When Au replacing Mg in Mg2V2O7 (No. 15) (1 out of 8) is calculated with r2SCAN meta-GGA, the a-axis length is 7.607 angstrom, the lattice parameter b is 8.334 angstrom, the c-axis lattice parameter is 10.19 angstrom, the ⟨d⟩ from the doped site to its 5 NNs is 2.218 angstrom and the change in cell volume per atom is 2.439 %. When TaV2Si6 (No. 21) is calculated with r2SCAN meta-GGA, the a-axis length is 4.650 angstrom, the lattice parameter b is 7.982 angstrom and the c-axis lattice parameter is 6.403 angstrom. We ran DFT (PBEsol) on CaPt2AuO6 (C2/m) and found that its a-axis length is 7.188 angstrom, its lattice parameter b is 10.19 angstrom and its c-axis lattice parameter is 3.324 angstrom. When L12 PtNi3 is calculated with r2SCAN meta-GGA, the a-axis length is 3.625 angstrom. When it is measured, a = 3.646 Å (295 K). We ran DFT (PBEsol) on Si substituting for Ga (9-fold site) in Mg2Ga (P31c) (1 in 18) (remark: doubtful: the cells may differ in a second way, such as a distortion that only some of them made, so their differences needn't come from the stated change) and found that its a-axis length is 7.773 angstrom and its c-axis lattice parameter is 6.742 angstrom. When Sc3Ru2Au (P4/mmm) is calculated with r2SCAN meta-GGA, the a-axis length is 3.267 angstrom, the c-axis lattice parameter is 9.673 angstrom, the theoretical density is 8.588 g/cm3, the mean distance to the closest neighbouring atom is 2.772 angstrom and the minimum nearest-neighbour distance is 2.724 angstrom. We ran r2SCAN meta-GGA on Cd replacing Ag in Au2Ag (No. 139) (1 out of 9) and found that its a-axis length is 2.873 angstrom, its c-axis lattice parameter is 12.73 angstrom, its ⟨d⟩ from the doped site to its 12 NNs is 2.913 angstrom and its change in cell volume per atom is 0.544 %. When Hf replacing Zr in ZrRhSb (No. 216) (1 out of 8) is calculated with r2SCAN meta-GGA, the a-axis length is 6.293 angstrom, the ⟨d⟩ from the doped site to its 4 NNs is 2.711 angstrom and the change in cell volume per atom is -0.235 %.